Simulation summary

Calculations on tetragonal RbSn<sub>2</sub>Br<sub>5</sub> (I4/mcm) with r2SCANh yield an a-axis lattice constant of 8.480 Å and a c of 15.018 Å. Experimentally, it has a = 8.433, c = 14.735 Å (tetragonal, (NH4)Pb2Br5 type, 295 K, neutron powder diffraction).
Calculations on α-strontium with HSEsol yield an a-axis lattice constant of 6.034 Å. Experiment gives it a = 6.05 Å (fcc).
Calculations on tetragonal Ag<sub>3</sub>CuS<sub>2</sub> (I4<sub>1</sub>/amd) with HSE yield an a-axis lattice constant of 8.937 Å and a c of 11.579 Å. Experimentally, Ag3CuS2 (I41/amd) has a = 8.648, c = 11.788 Å (tetragonal jalpaite, powder, 300 K, diffraction).
Calculations on orthorhombic Ag<sub>8</sub>GeS<sub>6</sub> with r2SCAN+rVV10 yield an a-axis lattice constant of 15.084 Å, a unit-cell parameter b of 7.407 Å and a c of 10.527 Å. Experimentally, it has a = 15.147, b = 7.469, c = 10.584 Å (powder X-ray diffraction, on the paper's own axes).
With r2SCAN+D3, we obtain for cubic CsPbCl3 (Pm-3m) an a-axis lattice constant of 5.643 Å. As measured, it has a = 5.605 Å (cubic).
Calculations on chalcopyrite copper indium diselenide (I-42d) with GGA-PBEsol yield an a-axis lattice constant of 5.766 Å and a c of 11.599 Å. When it is measured, a = 5.78, c = 11.6 Å (chalcopyrite, 300 K).
Calculations on zincblende mercury telluride with r2SCAN+rVV10 yield an a-axis lattice constant of 6.526 Å. In experiments on it, a = 6.44 Å (sphalerite).
With vdW-DF-cx, we obtain for YLF (YLF) an a-axis lattice constant of 5.194 Å and a c of 10.721 Å. Experiment gives it a = 5.197, c = 10.735 Å.
Calculations on rock-salt SmTe (Fm-3m) (4f electrons in the valence) with PBEsol+U yield an a-axis lattice constant of 6.508 Å. In the lab, it shows a = 6.595 Å.
Calculations on monoclinic YCl<sub>3</sub> (yttrium chloride) (C2/m) with GGA-PBEsol yield an a-axis lattice constant of 6.874 Å, a unit-cell parameter b of 11.884 Å, a c of 6.753 Å and a β angle of 109.01 °. Experimentally, YCl3 (C2/m) has a = 6.92, b = 11.94, c = 6.44 Å (diffraction, on the paper's own axes).
With BLYP, we obtain for cubic potassium niobate an a-axis lattice constant of 4.061 Å. In the lab, it shows a = 4.021 Å (cubic perovskite, cubic phase, above Curie temperature).
With r²SCAN, we obtain for L21 Ni<sub>2</sub>TaAl an a-axis lattice constant of 5.943 Å. In the lab, it shows a = 5.96 Å.
With B3LYP, we obtain for tetragonal Li<sub>2</sub>PbGeS<sub>4</sub> (I-42m) an a-axis lattice constant of 6.509 Å and a c of 8.337 Å. As measured, Li2PbGeS4 (I-42m) has a = 6.522, c = 7.76 Å (tetragonal, 173 K).
Calculations on W5Si3-type Cr<sub>5</sub>Si<sub>3</sub> with rev-vdW-DF2 yield an a-axis lattice constant of 9.040 Å and a c of 4.559 Å. In experiments on it, a = 9.16, c = 4.64 Å (tetragonal).
Calculations on monoclinic RbPb<sub>2</sub>Cl<sub>5</sub> (P2<sub>1</sub>/c) with PBE0 yield an a-axis lattice constant of 9.037 Å, a unit-cell parameter b of 8.216 Å, a c of 12.722 Å and a β angle of 90.41 °.
With HSE, we obtain for Ag8SnSe6 (Pmn21) (remark: it relaxed far from the starting structure) an a-axis lattice constant of 8.055 Å, a unit-cell parameter b of 7.920 Å and a c of 11.133 Å. Experimentally, it has a = 11.07 Å (β', 298 K, on the paper's own axes).
Calculations on PrNi (Cmcm) with LDA yield an a-axis lattice constant of 3.776 Å, a unit-cell parameter b of 10.383 Å and a c of 4.204 Å. Experimentally, it has a = 3.831, b = 10.543, c = 4.369 Å (diffraction, on the paper's own axes).
Calculations on haydeeite (Cu<sub>3</sub>Mg(OH)<sub>6</sub>Cl<sub>2</sub>) with revPBE+D3 yield an a-axis lattice constant of 6.254 Å and a c of 5.663 Å. Measurements on Cu3Mg(OH)6Cl2 (P-3m1) find a = 6.273, c = 5.747 Å (293 K, diffraction).
With r²SCAN, we obtain for spinel Er<sub>2</sub>CdS<sub>4</sub> an a-axis lattice constant of 11.148 Å. Experimentally, it has a = 11.135 Å (spinel).
Calculations on hexagonal PrNi<sub>5</sub> (P6/mmm) with revPBE yield an a-axis lattice constant of 5.027 Å and a c of 3.999 Å. In the lab, it shows a = 4.968, c = 3.973 Å (D2d).
With r2SCAN+D4, we obtain for Cs2CdSn3Se8 (P212121) an a-axis lattice constant of 8.005 Å, a unit-cell parameter b of 12.856 Å and a c of 18.638 Å. Experimentally, it has a = 7.934, b = 12.734, c = 18.539 Å (293 K, diffraction, on the paper's own axes).
Calculations on delta′-LiAl<sub>3</sub> with GGA-PBE yield an a-axis lattice constant of 4.026 Å. In experiments on LiAl3 (Pm-3m), a = 4.01 Å (δ' (L1_2), precipitate in Al-Li alloys).
With B3LYP, we obtain for hexagonal K<sub>3</sub>SmGa<sub>3</sub>B<sub>12</sub>S<sub>12</sub>I (P6<sub>3</sub>22) an a-axis lattice constant of 13.077 Å and a c of 9.490 Å. As measured, K3SmGa3B12S12I (P6322) has a = 12.921, c = 9.318 Å (293 K, diffraction).
Calculations on orthorhombic La<sub>3</sub>LuSe<sub>6</sub> (Pnnm) with GGA-PBEsol yield an a-axis lattice constant of 14.527 Å, a unit-cell parameter b of 17.464 Å and a c of 4.132 Å. When it is measured, a = 14.62, b = 17.574, c = 4.154 Å (193 K, diffraction, on the paper's own axes).